Simulation summary

Q: What does DFT-r2SCAN give for GaRh3Sc2 (space group No. 164)?
A: The density is 8.43 g/cm³, the energy above competing phases is 15 meV/atom, the cohesive energy is 5.56 eV/atom and the states at Fermi level is 0.15 per eV per atom.

Task: estimate the DFT-r2SCAN result for GaAg2Sc (space group No. 225).
Answer: formation energy -0.29 eV/atom

Task: estimate the DFT-r2SCAN result for the (210) surface of Cu2ZrSn (space group Fm-3m).
Answer: surface energy 1.10 J/m2

Task: estimate the DFT-r2SCAN result for Cr2Mg (space group No. 227) (treated as non-magnetic).
Answer: volume 13.9 Å³/atom

Task: estimate the r2SCAN+rVV10 result for fcc Ni.
Answer: volume 10.4 Å³/atom
Experimentally, it has a volume of 10.94 Å³/atom (293 K, diffraction).

Q: What does DFT-r2SCAN give for Sn6SiO8 (space group No. 186)?
A: The formation energy is -1.68 eV/atom.

Q: What does DFT-HSE06 give for PmBr3 (space group P63/mmc) (remark: 4f levels left out)?
A: The calculated band gap is 3.52 eV.

Q: What does r2SCAN+rVV10 give for CaHo2Te2Se2 (space group P2/m)?
A: The volume is 30.1 Å³/atom.

Q: What does DFT-r2SCAN give for Ba3Ta5O15 (space group P4/mbm)?
A: The density is 8.13 g/cm³, the energy above competing phases is -4 meV/atom, the cohesive energy is 7.11 eV/atom and the states at Fermi level is 0.10 per eV per atom.

Task: estimate the DFT-PBEsol result for AlCoV (space group No. 63).
Answer: mean energy of a set of vacancies 2.04 eV

Q: What does the study of adsorption in HSE06+D4 (starting from r2SCAN's structures) give for a Zr4YN4(310) slab (space group No. 87)?
A: The adsorption energy of O by HSE06+D4 is -3.27 eV.

Q: What does DFT-r2SCAN give for GaInCu2Se4 (space group No. 82)?
A: The density is 5.64 g/cm³, the energy above competing phases is 4 meV/atom and the cohesive energy is 3.46 eV/atom.

Q: What does DFT-r2SCAN give for the (101) surface of Ni2TiSi (space group Pnma) (remark: on (101), with the saddle 0.86 eV below the gas)?
A: The barrier to splitting gaseous H2S in r2SCAN is 0.00 eV.

Task: estimate the DFT-r2SCAN result for neutral V_Y in Co7Y2 (space group No. 166).
Answer: change of the net moment by a vacancy 1.95 μB

Q: What does DFT-r2SCAN give for a Pt2LuB(0001) slab (space group No. 180)?
A: The surface energy is 1.91 J/m2.

Task: estimate the band alignment (HSE06, as a correction to r2SCAN) result for a Zr3SiO8(001) slab (space group No. 121) (remark: about 0.4 eV less on a face of like energy).
Answer: barrier for holes from GaAs by HSE06 3.40 eV

Q: What does DFT-r2SCAN give for a ZnSc3O(100) slab (space group No. 221) (remark: on the Sc2O side of (100), next to Sc)?
A: The barrier to splitting adsorbed H2 in r2SCAN is 0.25 eV, the energy of H2's fragments side by side in r2SCAN is -1.81 eV and the transition-state energy for splitting H2 in r2SCAN is -0.14 eV.

Q: What does DFT-HSE06 give for BaAl2Te4 (space group P4/nbm)?
A: The calculated least direct gap is 2.26 eV.

Q: What does derived from HSE06, and from the study of self-trapping (r2SCAN+rVV10, with the carrier's self-interaction removed), with any spin-orbit correction give for Rb2N3Br (space group No. 127)?
A: The calculated band gap, with any spin-orbit shift, less the depth of the self-trapped hole's level is 4.17 eV.

Task: estimate the r2SCAN+U result for neutral V_O in MnNiP2O7 (space group No. 5).
Answer: change of the net moment by a vacancy 0.00 μB

Q: What does r2SCAN+U give for Cl_i in Ni5La9O19 (space group No. 42) (remark: may include the filling of a band)?
A: The binding energy of one added Cl atom is 1.29 eV.

Q: What does DFT-PBEsol give for NaCl-type UN?
A: The density is 15.03 g/cm³, the energy above competing phases is -124 meV/atom and the states at Fermi level is 2.04 per eV per atom.
As measured, it has a density of 14.32 g/cm³ (rock-salt (B1), X-ray density).

Task: estimate the DFT-r2SCAN result for a Sn4Rh4Sr3(310) slab (space group No. 217).
Answer: surface energy 1.08 J/m2

Q: What does band alignment in G0W0 (on r2SCAN's bands) give for a beta-NaFeO2-type GaLiS2(010) slab?
A: The ionisation energy by G0W0 is 7.83 eV and the electron affinity by G0W0 at the most stable face is 2.88 eV.